DFT results

Within WC, Ni5CoFe2 (No. 47) (under biaxial strain of -2.4% in the (100) plane) is found to have a net spin moment of 1.29 Bohr magnetons per atom.

Al6Cu2PtMn3 (No. 10) (pressure: 4.5 GPa) was studied in revTPSS, where its net spin moment equals 0.53 Bohr magnetons per atom.

BiInCo4 (No. 187) (pressure: 12 GPa) was studied in vdW-DF-cx, where its net spin moment equals 0.40 Bohr magnetons per atom.

CsCl-type cobalt monosilicide (+3.6% biaxial (111) strain at constant perpendicular cell length) was studied in GGA-PBE, where its net spin moment equals 0.34 Bohr magnetons per atom.

Li2MnO2 (P-3m1) (+1% uniaxial strain along [0001]) was studied in LDA, where its net spin moment equals 1.00 Bohr magnetons per atom.

When InMnNi2 (L21, Fm-3m) is measured, the saturation moment per atom is 1.11 μB (spontaneous magnetisation at 4.2 or 5 K). Within GGA-PBEsol, InMnNi2 (No. 131) is found to have a net spin moment of 1.10 Bohr magnetons per atom.

Bi3Mn2Y3O14 (No. 166) was studied in r²SCAN, where its net spin moment equals 0.01 Bohr magnetons per atom.

TaTiO4 (No. 119) was studied in r²SCAN, where its net spin moment equals 0.13 Bohr magnetons per atom.

Within WC, Ni2PdMn (No. 139) is found to have a net spin moment of 1.24 Bohr magnetons per atom.

BaYCo4O7 (Cmc21) was studied in PBE+U, where its net spin moment equals 0.08 Bohr magnetons per atom.

vanadium ditelluride (No. 164) was studied in r²SCAN+rVV10, where its net spin moment equals 0.46 Bohr magnetons per atom.

Mn2PtNi (P4/mmm) was studied in RPBE (remark: not the ground state; doubtful: it relaxed to a cell whose proportions differ from the given one's by over 8%), where its net spin moment equals 2.26 Bohr magnetons per atom.

Mn2TiAg6F18 (No. 164) was studied in PBE+U, where its net spin moment equals 0.22 Bohr magnetons per atom.

GaFeF5 (No. 63) was studied in r²SCAN, where its net spin moment equals 0.00 Bohr magnetons per atom.

When unstrained CrTe1.6 (alloy, C2/m) is measured, the saturation moment per atom is 0.9231 μB (saturation magnetization). Within LDA, Cr5Te8 (No. 12) (under biaxial strain of +1% in the (001) plane) is found to have a net spin moment of 0.63 Bohr magnetons per atom.

Within GGA-PBEsol, SnVS4 (No. 65) (pressure: 6 GPa) is found to have a net spin moment of 0.17 Bohr magnetons per atom.